NbAlCo4 (space group F-43m) by hybrid DFT (HSE06) (remark: doubtful) => volume 13 Å³ per atom
Mg3BN3 (space group P4/mmm), +3% biaxial strain in the (001) plane by vdW-DF-cx => volume 11 Å³ per atom [expt.: unstrained Mg3BN3 (P63/mmc): volume 12.46 Å³/atom (diffraction)]
Ag2PSe4 (space group I-42m) by DFT (r2SCAN) => volume 27 Å³ per atom
Sc6AlSn (space group P4/mmm) by DFT (r2SCAN) => volume 22 Å³ per atom
AgHg2GaSeS3 (space group Cm) by DFT (PBEsol) => volume 24 Å³ per atom
MgZn4S4Se (space group R3m), +3% biaxial strain in the (0001) plane by PET-OMat-S (machine-learned potential) => volume 22 Å³ per atom
Li3BiSe4 (space group Cmmm) by DFT (PBEsol) => volume 20 Å³ per atom
TiCr3 (space group Immm) by DFT (PBEsol) => volume 12 Å³ per atom